DFT results

Experiment gives Ni0.80Se (alloy) a formation enthalpy of -66.2 kJ/mol (synthesis at 1050 K, recalculated to 298.15 K, direct synthesis calorimetry). According to r2SCAN, orthorhombic Ni₄Se₅ in C222₁ has a formation energy from the elements of -0.29 eV/atom. Experimentally, Cd2CaP2 (P-3m1) has a band gap of 1.58 eV (powder, photoluminescence) and a density of 4.87 g/cm³ (CaAl2Si2 type, X-ray density, X-ray diffraction). According to HSEsol, trigonal Cd₂CaP₂ in P3̄m1 has a computed smallest valence-to-conduction band separation at the same k-point of 1.62 eV, a ρ of 4.99 g/cm^3 and an energy above the convex hull of competing phases of -105 meV atom⁻¹. At the r2SCAN level, BaTi2As2O in P4/mmm shows a formation energy from the elements of -1.81 eV/atom. At the PBE level, hexagonal Li in P6/mmm shows a formation energy from the elements of 0.01 eV/atom.